First-principles data

Compound; Space group; System; Method; Theoretical band gap [eV]; measured
hafnium germanate; Cmmm; -; DFT (PBEsol); 1.50; -
barium zirconium ruthenium oxide (Ba2ZrRuO6); Fm-3m; -; HSE06 hybrid DFT; 0.00; -
Ge2TeSe; Pmc21; under uniaxial strain of -3.6% in the [100] direction; GW (G₀W₀@PBE); 0.54; -
yttrium silver indium hydride (YAg2InH8); I-4; -; DFT (PBE); 0.18; -
AuNi3In2; P-6m2; -; r2SCAN meta-GGA; 0.00; -
Cu3VSe2S2; Cmm2; -; DFT (PBE); 0.86; -
Ba2InBi intermetallic; Amm2; under +1.2% shear between [100] and [001]; DFT (PBE); 0.00; -
WSSe; Pm; (001)-plane biaxial strain: -3.6%; HSE06@PBE; 1.41; WSSe (P3m1): optical gap = 1.84 eV (film, 1 layer, photoluminescence band centre)
TiTaGe2; Pmm2; on the lattice of TiTaSi2; DFT (PBEsol); 0.00; -
Sc2Ge2S5; P-3m1; -; HSE06 hybrid DFT; 1.37; -
Hf4SO7; P1; -2% uniaxial strain along [010]; HSE06@PBE; 4.75; -
WTiS2Se2; P3m1; at 3 GPa; DFT (PBE); 0.00; -
K4SbTaO6; P3; -; HSEsol; 4.08; -
ZrPCl; P3m1; (0001)-plane biaxial strain: +1.2%; GW (G₀W₀@PBE); 2.40; -
magnesium mercury fluoride (Mg3HgF8); C2/m; -; WC; 3.55; -
barium lead tin oxide (Ba3Pb2SnO9); Cmmm; at 10 GPa; r2SCAN meta-GGA; 0.00; -